Computed values

| compound | space group | case | theory | remark | result | observed |
|---|---|---|---|---|---|---|
| Cd7HgS7Se | R3m | - | hybrid DFT (HSE06) | - | calculated electronic band gap 1.1 eV | - |
| SrNi3B | Imma | - | HISS | - | mean atomic volume 15 Å³/atom | - |
| TaOsAgO6 | P312 | +2% biaxial strain in the (0001) plane | DFT (r2SCAN) | - | magnetization M 0.2 μ_B/atom | - |
| FeBi3O7 | C2221 | - | DFT (PBEsol) | not the ground state | density of states within about 0.4 eV of the Fermi energy 0.318 states/eV per atom; degree of spin polarisation around E_F 5.38 %; largest atomic spin magnetic moment 2.119 μB | - |
| RbLiZnS2 | I-4m2 | - | hybrid DFT (HSE06) | - | calculated electronic band gap 3.7 eV | - |
| Lu6Se5 | C2/m | - | hybrid DFT (HSE06) | - | E_form -1.6 eV per atom | - |
| Ti2Nb5 | R-3m | - | MACE-MPA-0 (machine-learned potential) | - | E_form 0.0 eV per atom | - |
| YCoZn4 | F-43m | at 5 GPa | rSCAN | - | mean atomic volume 15 Å³/atom | - |
| CsY2TlTe4 | P-6m2 | +1.2% biaxial strain in the (0001) plane | hybrid DFT (HSE06) | - | effective mass of electrons 0.53 m₀ | - |
| YCr2AlO6 | R3 | R3 order with 100% unlike pairs | DFT (r2SCAN) | - | largest atomic spin magnetic moment 2.583 μB | - |
| Rb5RhTeO2 | P4/mmm | - | DFT (r2SCAN) | - | effective mass of electrons 0.77 m₀ | - |
| Ag2GeSTe2 | Cmc21 | +1.6% uniaxial strain along [100], other dimensions held | DFT (LDA) | - | calculated electronic band gap 0.0 eV | - |
| Mg2Cd2ZnS5 | P1 | P1 order with 50% unlike pairs | PET-OMAD-S+D3(BJ) (machine-learned potential) | - | energy relative to the ordered Cm structure 1.661 meV atom⁻¹ | - |
| BN | P-6m2 | +3% uniaxial strain along [1-100] | HLE16 | doubtful | harmonic mean of the directional hole effective masses 1.849 m₀ | - |
| Hf2Ir2Co2InGa | P-4m2 | +2% biaxial strain in the (001) plane | PET-OMat-S (machine-learned potential) | - | mean atomic volume 16 Å³/atom | - |
| MgPbSSe | R3m | - | PET-OMat-S (machine-learned potential) | - | E_form -0.9 eV per atom | - |
| Rb2AuCuTe2 | C2/m | - | PET-OMat-S+D3(BJ) (machine-learned potential) | - | E_form -0.5 eV per atom | - |
| Sb3Ga3P2As4 | P3m1 | - | DFT (r2SCAN) | doubtful: it relaxed to a cell whose proportions differ from the given one's by over 8% | mean atomic volume 28 Å³/atom | - |
| La3Au2 | R-3c | - | r2SCAN+SOC | - | density of states within about 0.2 eV of the Fermi energy 1.078 states/eV per atom; total energy with respect to the I4/mmm structure 31.68 meV atom⁻¹ | - |
| BeAg2SiTe4 | I-42m | - | SCAN0 | - | calculated minimum direct energy gap 1.761 eV | - |
| Cs3K2AuBi2 | R-3m | - | DFT (r2SCAN) | - | E_form -0.6 eV per atom | - |
| C10H12Sb2O4 | P-1 | - | DSH | - | calculated minimum direct energy gap 5.741 eV | - |
| Pt4Ni3 | R3 | spins alternating (0001) planes | TM | doubtful: it includes the strain energy of another functional's geometry | energy with respect to the ferromagnetically initialized state 54.27 meV per Ni atom | - |
| Pt7Cu | Fm-3m | -2% uniaxial strain along [111] | DFT (PBEsol) | - | mean atomic volume 15 Å³/atom | unstrained Pt7Cu (Fm-3m): volume = 14.77 Å³/atom (diffraction) |